r²SCAN gives strontium silver germanide (SrAg4Ge2) [#65] a volume per atom of 20 Å^3/atom.
rigid-ion Morse (force field) predicts that O6Si2Sn [#21] has a volume per atom of 17 Å^3/atom.
PET-OMat-S (machine-learned potential) gives Cd3S4Se2Zn3 [#1] a volume per atom of 24 Å^3/atom.
GGA-PBEsol predicts that the Y-Rh-Sn compound YRh2Sn [#139] has a volume per atom of 18 Å^3/atom.
r²SCAN predicts that copper tin gallium oxide (CuSn2GaO4) [#12] has a volume per atom of 14 Å^3/atom.
r²SCAN gives ordered Hf0.5Ti0.5O2 [#125] a volume per atom of 10 Å^3/atom.
PET-OMat-S (machine-learned potential) predicts that TiSi2 [P21/m] has a volume per atom of 14 Å^3/atom. Experimentally, TiSi2 (Fddd) has a volume of 14.14 Å³/atom (diffraction).
GGA-PBEsol gives calcium silver gallium sulfide (CaAg2GaS4) [#121] a volume per atom of 20 Å^3/atom.
PET-OMat-S (machine-learned potential) predicts that sodium lanthanum technetium nitride (Na2LaTcN4) [#5] has a volume per atom of 18 Å^3/atom.
GGA-PBEsol predicts that FePd5 [Cmmm] has a volume per atom of 14 Å^3/atom.
PET-OMAD-S+D3(BJ) (machine-learned potential) gives As3Ca3Mg6PSb2 [#157] a volume per atom of 23 Å^3/atom.
r²SCAN gives the Co-Pt-Ni compound Co4PtNi4 [#139] a volume per atom of 11 Å^3/atom.